| crystal | symmetry | theory | E_f [eV atom⁻¹] | measured |
|---|---|---|---|---|
| Bi2 Sn1 Te4 | R3̄m, No. 166 | r²SCAN+rVV10 | -0.28 | formation enthalpy = -170.5 kJ/mol (298 K, EMF) |
| Ti2AuAl | I4/mmm | r²SCAN | -0.52 | - |
| Ca1 Ga4 Pt1 | Cmcm, No. 63 | r²SCAN+rVV10 | -0.62 | - |
| NbPd2Te3 | P21/m | r²SCAN+rVV10 | -0.47 | - |
| Hf1 O4 V1 | C2/m, No. 12 | HSE06 | -3.09 | - |
| SrHf4N6 | Cmcm | r²SCAN | -1.84 | - |
| Mo1 O6 Rh2 | P4₂/mnm, No. 136 | r²SCAN+rVV10 | -1.47 | - |
| Ag2 S1 Se2 Si1 | Cmc2₁, No. 36 | HSE06+D3 | -0.35 | - |
| MoRu3 | P-6m2 | r²SCAN | 0.06 | - |
| Ca16 Ge15 O48 Ti1 | P1̄, No. 2 | r²SCANh | -2.55 | - |
| Hf1 O4 Si1 | I4₁/amd, No. 141 | SCAN | -3.44 | formation enthalpy = -2050.6 kJ/mol (hafnon (zircon structure), 298 K, drop solution calorimetry) |
| Sr3P4 | Fdd2 | r²SCAN | -1.15 | - |
| Bi1 Br1 O3 Ti1 | C2/m, No. 12 | r²SCAN+rVV10 | -2.29 | - |
| Ir2 Pb1 Sn2 | P6₃/mmc, No. 194 | r²SCAN | -0.14 | - |
| O9 P2 Te2 | Cc, No. 9 | HSE06 | -1.66 | formation enthalpy = -2264.4 kJ/mol (298 K) |
| rhombohedral NaNbO₃ | R3c, No. 161 | r²SCAN | -2.76 | NaNbO3 (orthorhombic perovskite, Pbcm): formation enthalpy = -1299 kJ/mol (powder, 298 K, oxide melt solution calorimetry with thermochemical cycle) |
| B1 Ni3 Sr1 | Imma, No. 74 | r²SCAN | -0.21 | - |
| As2 Ba1 O8 Zn2 | P2₁/c, No. 14 | r²SCAN+rVV10 | -1.94 | - |
| eta-TiNi3 | P63/mmc | r²SCAN | -0.47 | formation enthalpy = -140 kJ/mol, or -0.363 eV/atom (D024) |
| S1 Te3 Zn4 | P4̄3m, No. 215 | r²SCAN | -0.63 | - |
| Mg2HfZr2 | I4/mmm | r²SCAN | -0.03 | - |
| HfTi12Sn3O32 | C2 | r²SCANh | -3.09 | - |
| CaCuIn3 | Pnma | r²SCAN+rVV10 | -0.34 | - |
| C1 Co1 Na3 O7 P1 | P2₁/m, No. 11 | r²SCAN+U | -2.12 | - |
| As2 Cu4 O9 | P1̄, No. 2 | r²SCAN | -1.02 | - |
| Ga1 O4 Sb1 | Cmmm, No. 65 | PBEsol | -1.66 | - |
| Ca2 Ir1 O6 Pt1 | C2/m, No. 12 | r²SCAN | -1.85 | - |
| Al1 Cl8 W1 | Cmcm, No. 63 | r²SCAN | -1.33 | - |
| SrCu5Al7 | Imm2 | r²SCAN | -0.27 | - |
| Ga2 Ge1 N4 Zn1 | Pmn2₁, No. 31 | r²SCAN+rVV10 | -0.56 | - |
| Al5C3N | P63mc | r²SCAN | -0.48 | - |
| Ca1 Ir2 P2 | P3₂21, No. 154 | r²SCAN | -1.03 | - |